Simulation summary

When ScAgSe2 (C2/m, No. 12) is calculated with PBEsol, the volume is 22.4 Å³ per atom.
When rock-salt NpS (+2.4% biaxial strain in the (001) plane, other dimensions held) is calculated with SevenNet-0 (machine-learned potential), the min. optical phonon freq. at Γ (imag. as negative) is 182.6 cm^-1.
When Mn4Co5 (I4/mmm, No. 139) is calculated with PBEsol, the N(E) within ~0.2 eV of EF is 1.379 states/eV per atom, the spin polarisation in the vicinity of the Fermi level is 19.89 % and the largest single-site spin moment (m_max) is 2.298 μ_B.
When Ca2TaO3 (Immm, No. 71) (at 16 GPa) is calculated with AM05, the N(E) within ~0.2 eV of EF is 0.334 states/eV per atom.
When Ni (Fm-3m) (+1% biaxial strain in the (110) plane) is calculated with ADP (force field), the volume is 11.1 Å³ per atom. Experiment gives unstrained Ni (Fm-3m) a volume of 10.94 Å³/atom (293 K, diffraction).
We ran vdW-DF-cx on NaAu3ZrTe4 (P-42m, No. 111) (-3.6% biaxial strain in the (100) plane) and found that its calculated bandgap energy is 0.67 eV.
When CaMg3La2Pt4 (C222, No. 21) is calculated with MACE-MPA-0 (machine-learned potential), the ΔHf is -0.88 eV atom⁻¹.
When LaNiO2 (P4/mmm) (+0.8% uniaxial strain along [001]) is calculated with HISS, the volume is 13.2 Å³ per atom.
We ran r²SCAN-L on Sb2InSn (P4/mmm, No. 123) (-1% biaxial strain in the (001) plane) and found that its volume is 28.2 Å³ per atom.
We ran HSE06 on SrTa2V2O11 (Cm, No. 8) and found that its calculated direct gap Eg,dir is 4.200 eV.
When C5H12Cl2N4OZn (P-1, No. 2) is calculated with mTASK (remark: doubtful), the me* is 7.06 m0.
When RbCaClBr2 (Cmcm) (on the lattice of KCaClBr2) is calculated with PET-MAD-S 1.6 (machine-learned potential), the bulk modulus K is 27 GPa.
When TaWO5 (C2/c, No. 15) is calculated with SevenNet-0 (machine-learned potential) (remark: without LO-TO splitting), the highest-frequency Γ mode without LO–TO splitting is 932 cm^-1.
When Ca2SiS4 (P2_1/m, No. 11) (on the lattice of Sr2SiS4) is calculated with HSE06, the calculated direct gap Eg,dir is 3.968 eV.
When Co3PdPt2 (Amm2, No. 38) (spins alternating (010) planes) is calculated with PBEsol, the volume is 12.9 Å³ per atom.
We ran PBEsol on Pb4Cd2Se3Te3 (Cm, No. 8) (at 4.5 GPa) and found that its volume is 26.7 Å³ per atom.
We ran PET-OMat-S (machine-learned potential) on ScTiMn4 (P4/mmm, No. 123) and found that its Voigt–Reuss–Hill shear modulus is 84.90 GPa, its VRH Young's modulus is 201.7 GPa, its C11 is 234.6 GPa, its C12 is 41.66 GPa, its C13 is 53.43 GPa and its C33 is 203.2 GPa.
We ran LDA on In3PSb2 (P4/mmm, No. 123) and found that its N(E) within ~0.2 eV of EF is 0.535 states/eV per atom.
When Mn2CrSe4 (P-42m, No. 111) is calculated with LDA (remark: doubtful), the calculated bandgap energy is 0.00 eV.
When ZrScP4 (P6/mmm, No. 191) is calculated with r2SCAN, the N(E) within ~0.2 eV of EF is 0.489 states/eV per atom.
When BaFe2As4O14 (C2/c) is calculated with HSE06 (remark: not the ground state), the calculated bandgap energy is 3.84 eV.
We ran HISS on Co2Pd2Mn (I4mm, No. 107) and found that its N(E) within ~0.2 eV of EF is 0.336 states/eV per atom, its spin polarisation in the vicinity of the Fermi level is -45.79 % and its largest single-site spin moment (m_max) is 4.104 μ_B.
We ran PBEsol on Ba2CaS3 (P-3m1) (on the lattice of Ba2SrS3) and found that its C33 is 71.42 GPa, its C44 is 30.46 GPa, its Poisson's ratio (Hill) is 0.235, its aggregate compressional wave velocity VP is 4.401 km s⁻¹, its polycrystalline shear wave velocity is 2.590 km s⁻¹ and its ΘD (elastic) is 275.1 K.
We ran r2SCAN on HfFePb2O6 (Fm-3m, No. 225) and found that its volume is 12.7 Å³ per atom.